DFT results

Within LDA, antiperovskite ZnNi3C (remark: without LO-TO splitting) is found to have a top zone-centre optical mode of 662 cm-1.
Pd2AgCu3 intermetallic (space group P4/mmm, No. 123) was studied in PET-OMAD-S (machine-learned potential), where its shear modulus (VRH average) equals 36.89 GPa, its aggregate Young's modulus Y (VRH) equals 102.5 GPa, its C11 equals 160.3 GPa, its C12 equals 152.4 GPa, its C13 equals 150.0 GPa and its C33 equals 165.8 GPa.
Within BEEF-vdW, the bismuth oxide BiO2 (space group C2/c, No. 15) is found to have an atomic volume of 15 Å3/atom. Experiment gives BiO2 (C2/c) a volume of 13.98 Å³/atom (diffraction).
Within r²SCAN, Na2PbGeCl6 (space group R3) is found to have a lowest zone-center optical phonon frequency (negative if imaginary) of 48.12 cm-1.
InGa3Te2Se2 (space group R3m) (+0.5% biaxial strain in the (0001) plane) was studied in r2SCAN+D3(BJ), where its unit-cell edge length a equals 3.994 Å, its c equals 49.91 Å, its crystal density equals 5.325 g/cm³, its average distance from each atom to its closest neighbor equals 2.561 Å, its min. Se–1NN distance equals 2.532 Å and its longest Se bond length in the first coordination shell equals 2.535 Å.
Within GGA-PBEsol, LaSi2NbO8 (space group I-4, No. 82) is found to have a static dielectric constant of 25.
Within HSE, MgZr (space group P-3m1) is found to have an atomic volume of 23 Å3/atom.
the lead bromide PbBr2 (space group P3m1, No. 156) was studied in r2SCAN+rVV10, where its atomic volume equals 35 Å3/atom. Experiment gives PbBr2 (Pnma) a volume of 30.32 Å³/atom (diffraction).